{"formula": "P₄O₂S₂TeSe", "sg": "#8", "xc": "r2SCAN+D3(BJ)", "conduction-band effective mass [mₑ]": 0.35}
{"formula": "In₄SbP₃", "sg": "#8", "xc": "r2SCAN", "remark": "without LO-TO splitting", "highest optical phonon frequency at Γ [cm⁻¹]": 312}
{"formula": "Sn₃Si₂", "sg": "#44", "case": "-0.5% uniaxial strain along [010]", "xc": "HSE06", "average volume per atom [Å3/atom]": 28.4}
{"formula": "Hg₂Br₃I", "sg": "#8", "case": "at 2 GPa", "xc": "DD-r2SCANH", "theoretical band-gap energy [eV]": 3.13}
{"formula": "La₆IrO₁₂", "sg": "#148", "case": "+1.6% uniaxial strain along [0001]", "xc": "MACE-MPA-0+D3(BJ) (machine-learned potential)", "softest optical mode frequency at q = 0 (negative if unstable) [cm⁻¹]": 84.66}
{"formula": "W₃Mo₆Mn₂Cr", "sg": "#44", "xc": "HSE06", "near-Fermi-level density of states (DOS, window half-width ≈ 0.4 eV) [states/eV per atom]": 0.502, "enthalpy of mixing ΔH_mix from the F4̄3m end members WMo₂Cr and WMo₂Mn [meV atom⁻¹]": -6.913}
{"formula": "TiFe₂Co₂Au", "sg": "#44", "case": "-1% biaxial strain in the (001) plane", "xc": "r2SCAN", "remark": "doubtful", "magnetization M [μB per atom]": 1.20}
{"formula": "SrAg2Al3", "sg": "P6/mmm", "xc": "SG4", "single-crystal elastic constant C33 [GPa]": 163.0, "single-crystal elastic constant C44 [GPa]": 52.62, "Poisson's ratio (Voigt–Reuss–Hill average)": 0.234, "polycrystalline longitudinal elastic wave velocity v_l [km/s]": 5.149, "v_t (polycrystal) [km/s]": 3.033, "Θ_D (elastic) [K]": 370.0}
{"formula": "AlSiTe3", "sg": "C2/m", "xc": "r2SCAN+rVV10", "remark": "without LO-TO splitting", "highest optical phonon frequency at Γ [cm⁻¹]": 503}
{"formula": "wurtzite gallium arsenide", "case": "-0.5% biaxial strain in the (11-20) plane", "experimental value": "unstrained GaAs (F-43m): volume = 22.59 Å³/atom (diffraction)", "xc": "PET-OMAD-S (machine-learned potential)", "average volume per atom [Å3/atom]": 22.6}
{"formula": "InGa₃PAs₃", "sg": "#160", "case": "+3% uniaxial strain along [1-100], other dimensions held", "xc": "PBEsol", "softest optical mode frequency at q = 0 (negative if unstable) [cm⁻¹]": 41.44}
{"formula": "Cu₂Ag₂Zn", "sg": "#139", "xc": "PET-OMat-S (machine-learned potential)", "single-crystal elastic constant C44 [GPa]": 55.70, "Poisson's ratio (Voigt–Reuss–Hill average)": 0.395, "polycrystalline longitudinal elastic wave velocity v_l [km/s]": 3.861, "v_t (polycrystal) [km/s]": 1.608, "Θ_D (elastic) [K]": 221.3}
{"formula": "LaYV₂O₈", "sg": "#82", "xc": "PBEsol", "remark": "without LO-TO splitting", "highest optical phonon frequency at Γ [cm⁻¹]": 833}
{"formula": "Ba₂Ta₂O₇", "sg": "#74", "xc": "PBEsol", "softest optical mode frequency at q = 0 (negative if unstable) [cm⁻¹]": -28.40, "⟨ε_∞⟩": 4.997, "direction-averaged n(0)": 2.235}
{"formula": "CaLaPb₆", "sg": "#225", "xc": "r2SCAN", "near-Fermi-level density of states (DOS, window half-width ≈ 0.4 eV) [states/eV per atom]": 0.495, "frequency of the highest optical mode at Γ in the computed cell [cm⁻¹]": 146.0}
{"formula": "half-Heusler NbRuSb", "xc": "r2SCAN", "softest optical mode frequency at q = 0 (negative if unstable) [cm⁻¹]": 187.2, "⟨ε_∞⟩": 20.16, "mean κ_lat (T = 300 K) [W/mK]": 23.88, "average lattice thermal conductivity of the isotopically pure crystal at 300 K [W/mK]": 24.75, "direction-averaged n(0)": 4.490, "birefringence Δn (n_e − n_o)": 0.000}
{"formula": "Ti₆In₂P", "sg": "#189", "xc": "PBEsol", "formation energy from the elements [eV atom⁻¹]": -0.51}
{"formula": "Mg₂CdO₃", "sg": "#164", "case": "at 4 GPa", "xc": "PBEsol", "remark": "without LO-TO splitting", "highest optical phonon frequency at Γ [cm⁻¹]": 592}
{"formula": "FeIr₂Rh₂", "sg": "#8", "xc": "SOGGA", "remark": "not the ground state", "average volume per atom [Å3/atom]": 13.2}
{"formula": "lanthanum diselenide (LaSe₂)", "sg": "#71", "xc": "r2SCAN", "theoretical minimum direct band gap [eV]": 1.675}
{"formula": "silver copper sulfide (AgCuS)", "sg": "#63", "xc": "MACE-MPA-0 (machine-learned potential)", "softest optical mode frequency at q = 0 (negative if unstable) [cm⁻¹]": 39.92}
{"formula": "Pb₃Sn₂S₃Se₂", "sg": "#160", "xc": "r2SCAN", "average volume per atom [Å3/atom]": 26.9}
{"formula": "SnGe₃Si₂N₈", "sg": "#160", "xc": "revPBE0+SOC", "theoretical band-gap energy [eV]": 4.10}
{"formula": "Mg₃Ga₂O₆", "sg": "#160", "case": "-2.4% biaxial strain in the (0001) plane", "xc": "LDA", "theoretical minimum direct band gap [eV]": 2.955}